{"compound": "Ge3SiO8", "space_group": "P2/m", "method": "r2SCAN meta-GGA", "remark": "without LO-TO splitting", "top optical phonon [cm⁻¹]": 893}
{"compound": "LaLi2O6I", "space_group": "R-3", "system": "under 8 GPa pressure", "method": "DFT (PBEsol)", "remark": "without LO-TO splitting", "top optical phonon [cm⁻¹]": 752}
{"compound": "full-Heusler SnNi2Ti", "method": "PET-OMat-S (machine-learned potential)", "remark": "without LO-TO splitting", "top optical phonon [cm⁻¹]": 210}
{"compound": "ordered HgS0.5Se0.5", "space_group": "P6_3mc", "method": "Stillinger-Weber (force field)", "remark": "without LO-TO splitting", "top optical phonon [cm⁻¹]": 339}
{"compound": "wolframite-type magnesium tungstate", "space_group": "P2/c", "system": "[100]–[010] shear strain: +3.38%", "method": "r2SCAN meta-GGA", "remark": "without LO-TO splitting", "top optical phonon [cm⁻¹]": 923, "experimental value": "unstrained MgWO4 (wolframite, P2/c): highest zone-centre phonon 916.8 cm⁻¹ (single crystal, Raman scattering)"}
{"compound": "gallium(II) sulfide", "space_group": "Pnnm", "system": "uniaxially strained by +2% along [100]", "method": "r2SCAN+D4", "remark": "without LO-TO splitting", "top optical phonon [cm⁻¹]": 404, "experimental value": "unstrained GaS (layered hexagonal, P63/mmc): highest zone-centre phonon 359 cm⁻¹ (Raman spectroscopy)"}
{"compound": "SiC", "space_group": "P3m1", "method": "non-SCC DFTB (tight binding)", "remark": "without LO-TO splitting", "top optical phonon [cm⁻¹]": 803, "experimental value": "SiC (3-layer polytype, F-43m): highest zone-centre phonon 795 cm⁻¹ (Raman)"}
{"compound": "ZnCs2Cl2Br2", "space_group": "I4/mmm", "system": "in the unit cell of Cs2CdCl2Br2", "method": "DFT (PBEsol)", "remark": "without LO-TO splitting", "top optical phonon [cm⁻¹]": 205}